Simulation summary

- Cd3Hg3Se5Te [P3m1], -1% biaxial strain in the (10-10) plane: r2SCAN cell volume per atom 30 A^3/atom
- Ge5SSe2Te2 [R3m]: r2SCAN cell volume per atom 25 A^3/atom
- Ir₂Au [I4/mmm, No. 139]: optB88-vdW cell volume per atom 16 A^3/atom
- wurtz-stannite Cu₂CdSiS₄, pressurized to 10 GPa: AM05 cell volume per atom 17 A^3/atom [experiment: Cu2CdSiS4 (Pmn21) at ambient pressure: volume 19.24 Å³/atom (diffraction)]
- ScAlGe [P-62m]: PET-OMat-S (machine-learned potential) cell volume per atom 18 A^3/atom
- ordered CdS₀.₇₅Te₀.₂₅ [Pmn2₁, No. 31]: PBEsol+D3(BJ) cell volume per atom 26 A^3/atom
- CsLiHgF₆ [P312, No. 149]: HSE06 cell volume per atom 19 A^3/atom
- Sr₂ZnO₂Cl₂ [I4/mmm, No. 139]: BLYP cell volume per atom 20 A^3/atom
- TiGe₂ [P6₂22, No. 180]: SevenNet-l3i5 (machine-learned potential) cell volume per atom 16 A^3/atom [experiment: TiGe2 (Fddd): volume 15.97 Å³/atom (diffraction)]
- Ag₂InGaTe₄ [I-4, No. 82], pressurized to 2 GPa: HSE06 cell volume per atom 31 A^3/atom
- ordered ZnS₀.₂Se₀.₈ [R3m, No. 160], (11-20) plane strained biaxially by -2.4%: PBEsol cell volume per atom 21 A^3/atom
- Cu3Au-type TiPt₃: PBEsol cell volume per atom 15 A^3/atom [experiment: volume 14.80 Å³/atom (diffraction)]